DFT results

We ran HSE06 on rhombohedral CdZnIn₄O₈ in R3m (+1.6% biaxial strain in the (0001) plane, other dimensions held) and found that its theoretical minimum direct band gap is 1.981 eV and its average in-plane stress (σ_xx + σ_yy)/2 (tensile > 0) is 5.467 GPa. We ran RS-DDH on NaCdIrH6 in F-43m and found that its theoretical minimum direct band gap is 5.637 eV. We ran HISS on alpha-Bi₂Te₃ (-3.6% uniaxial strain along [1-100], other dimensions held) and found that its theoretical minimum direct band gap is 0.875 eV. In the lab, unstrained Bi2Te3 (R-3m) shows a smallest direct gap of 0.18 eV. We ran r2SCAN0 on rhombohedral CsMg₂Cd₂P₃ in R3̄m and found that its theoretical minimum direct band gap is 2.332 eV. We ran LAK on BaGaAlS4 in P4/nbm and found that its theoretical minimum direct band gap is 3.750 eV. When rhombohedral Cs₂H₆GeO₆ in R3̄ is calculated with AM05, the theoretical minimum direct band gap is 4.143 eV. When trigonal InGa₃P₃Sb in P3m1 (+0.8% biaxial strain in the (11-20) plane) is calculated with HSEsol+SOC (remark: doubtful: the gap is so narrow that the bands may be crossed or inverted), the theoretical minimum direct band gap is 0.109 eV. When cubic AlN in F4̄3m is calculated with HSE06, the theoretical minimum direct band gap is 5.581 eV. Measurements on AlN (F-43m) find a smallest direct gap of 5.93 eV (film, spectroscopic ellipsometry). When InGaSSe in P3m1 is calculated with LDA, the theoretical minimum direct band gap is 0.361 eV. When rhombohedral PtS₂ in R3̄m (-1.2% biaxial strain in the (0001) plane) is calculated with HSE06+D3(BJ), the theoretical minimum direct band gap is 1.768 eV. We ran r2SCAN0+SOC on Zn8S6TeSe in Pm and found that its theoretical minimum direct band gap is 3.801 eV. We ran r2SCAN on rhombohedral In₅Al₃As₈ in R3m and found that its theoretical minimum direct band gap is 0.637 eV. When orthorhombic In₃GaAs₄ in Pmm2 is calculated with HSE06, the theoretical minimum direct band gap is 0.513 eV. Experimentally, In3GaAs4 (alloy, F-43m) has a band gap of 0.57 eV (13 K, photoluminescence). When tetragonal Ga₃B₄P₇ in I4̄m2 (at 3 GPa) is calculated with DD-r2SCANH, the theoretical minimum direct band gap is 1.071 eV. We ran HSE06 on tetragonal CaNbNO₂ in P4mm and found that its theoretical minimum direct band gap is 3.350 eV. We ran HSE06 on tetragonal CuIn₃As₂Se₂ in P4̄m2 and found that its theoretical minimum direct band gap is 0.468 eV. When rhombohedral Cs₂FBr in R3̄m is calculated with DD-RSH-CAM, the theoretical minimum direct band gap is 7.650 eV. When trigonal Zn₄S₃Se in P3m1 is calculated with r2SCAN, the theoretical minimum direct band gap is 2.179 eV. We ran HSE06 on tetragonal SiS₂ in I4̄2d (-1.6% biaxial strain in the (100) plane) and found that its theoretical minimum direct band gap is 4.208 eV. We ran HSE06 on tetragonal GeSi₇ in P4̄m2 (-4.5% uniaxial strain along [001], other dimensions held) and found that its theoretical minimum direct band gap is 0.696 eV. When triclinic GaB₄As₃PSb in P1 (-1.6% uniaxial strain along [100]) is calculated with SG4, the theoretical minimum direct band gap is 1.687 eV. We ran HSE06 on CuSiAsSe in R3m (remark: doubtful) and found that its theoretical minimum direct band gap is 0.244 eV. When hexagonal CrSi₂ (-3.6% uniaxial strain along [0001], other dimensions held) is calculated with r2SCAN, the theoretical minimum direct band gap is 0.750 eV. In the lab, unstrained CrSi2 (P6222) shows a smallest direct gap of 0.67 eV (optical absorption). When c-BN (+2.25% shear strain between [110] and [001]) is calculated with HSE06, the theoretical minimum direct band gap is 10.11 eV. As measured, BN (hexagonal (h-BN), P63/mmc) has a smallest direct gap of 6.4 eV (film, 300 K, photocurrent spectroscopy).